We ran rev-vdW-DF2 on CdSnO$_2$ in P4mm and found that its computed direct gap E$_g$,dir is 1.132 eV. When ScInO$_3$ in R$\bar{3}$ (-1% isotropic strain within the (0001) plane) is calculated with HSE06, the computed direct gap E$_g$,dir is 4.713 eV. We ran PBE on Ba$_2$ZrPbO$_6$ in P4/mmm (remark: doubtful) and found that its computed direct gap E$_g$,dir is 1.639 eV. We ran PBE+D3(BJ) on In$_2$Ga$_6$TeSe$_7$ in P3m1 (+5.4% [1$\bar{1}$00]/[0001] shear strain) and found that its computed direct gap E$_g$,dir is 0.380 eV. We ran HSE06@PBE on Ge$_3$Si$_3$N$_8$ in Pm (+3% biaxial strain parallel to (100), zero out-of-plane strain) and found that its computed direct gap E$_g$,dir is 3.858 eV. When Ga$_2$PAs in Pmn2$_1$ is calculated with GW (G₀W₀@PBE), the computed direct gap E$_g$,dir is 1.679 eV. Measurements on GaP0.5As0.5 (alloy, F-43m) find a smallest direct gap of 2.04 eV (polycrystal, 1e+17 carriers per cm³, 300 K, electroreflectance). We ran r²SCAN on MgSnS$_3$ in P1 and found that its computed direct gap E$_g$,dir is 1.369 eV. When SnSi3C4 in P3m1 is calculated with LDA, the computed direct gap E$_g$,dir is 2.627 eV. We ran GW (G₀W₀@PBE) on SiGeN$_2$F$_2$ in Cmmm and found that its computed direct gap E$_g$,dir is 3.508 eV. When AlTaO$_4$ in Cmmm (+5.4% [100]/[001] shear strain) is calculated with HSE06@PBE, the computed direct gap E$_g$,dir is 3.734 eV. We ran r²SCAN on SnO$_2$ in P3$_2$21 and found that its computed direct gap E$_g$,dir is 2.405 eV. Experiment gives SnO2 (P42/mnm) a band gap of 3.6 eV (300 K, optical). We ran PBEsol on ZrSi$_2$O$_6$ in C222 (under 4.5 GPa pressure) and found that its computed direct gap E$_g$,dir is 5.354 eV. When marcasite-type RuTe$_2$ (uniaxial [100] strain of +3.6%, laterally clamped) is calculated with HSE06@PBE, the computed direct gap E$_g$,dir is 1.499 eV. When ScTaO$_4$ in Cmmm (using the YTaO$_4$ cell parameters) is calculated with PBEsol, the computed direct gap E$_g$,dir is 2.466 eV. When SnGeSiN$_4$ in Pm is calculated with HSE06@PBE, the computed direct gap E$_g$,dir is 2.859 eV. We ran PBE+D3 on Bi$_3$SbTe$_6$ in R3m (-1% isotropic strain within the (001) plane) and found that its computed direct gap E$_g$,dir is 0.254 eV.